Mg3CTe (Pm-3m), biaxial ε∥ = +0.8%, (001) plane; GGA-PBEsol (remark: doubtful); mean electronic relative permittivity: 12.10
Ga2PAs (P3m1), +0.8% biaxial strain in the (0001) plane; GFN1-xTB (tight binding); energy relative to the unstrained cell: 1.305 meV/atom; mean in-plane stress, positive in tension: 1.108 GPa
BaLa3Cr4O12 (Pm); PBE+U; volume: 12.3 Å³/atom
Sn (P63/mmc); DFT-LDA (remark: without LO-TO splitting); highest zone-center phonon frequency: 198 cm-1; vs measured: Sn (beta-Sn, body-centred tetragonal, I41/amd): highest zone-centre phonon 125.1 cm⁻¹ (300 K, Raman scattering)
NbW2MoS8 (P3m1), biaxial ε∥ = -2%, (0001) plane; GFN1-xTB (tight binding); volume: 16.4 Å³/atom
Ga3N2As (P3m1); DFT-LDA; density of states within about 0.2 eV of the Fermi level: 0.109 states/eV per atom
ordered AlTe0.5Se0.5 (R3m); PBE+D3(BJ) (remark: doubtful); lattice constant c: 24.95 Å
Ti (Im-3m); DFT-LDA; density of states within about 0.2 eV of the Fermi level: 2.011 states/eV per atom; mean Fermi velocity: 3.256 10⁵ m/s; energy relative to the P6/mmm structure: 112.1 meV/atom
vacancy-ordered double perovskite cesium platinum iodide, biaxial ε∥ = +2.4%, (111) plane; DFT-LDA; volume: 38.4 Å³/atom; vs measured: unstrained Cs2PtI6 (Fm-3m): volume 40.73 Å³/atom (diffraction)
TaS2 (tantalum disulfide), atomically thin sheet, isotropic in-plane strain of +2.4%; GGA-PBE; density of states within about 0.2 eV of the Fermi level: 0.795 states/eV per atom; energy relative to the unstrained cell: 18.49 meV/atom; mean in-plane stress, positive in tension: 3.592 N/m
ordered W0.25Mo0.75S2 (P-6m2), biaxial ε∥ = +2%, (0001) plane; PBE+D3(BJ); lattice constant a: 3.214 Å; lattice constant c: 24.05 Å; density: 5.622 g/cm³; mean distance to the nearest neighbour: 2.416 Å; shortest distance from Mo to its first shell of neighbours: 2.414 Å; longest distance from Mo to its first shell of neighbours: 2.414 Å
Zr2CAl MAX phase (P63/mmc); GGA-PBEsol; volume: 17.0 Å³/atom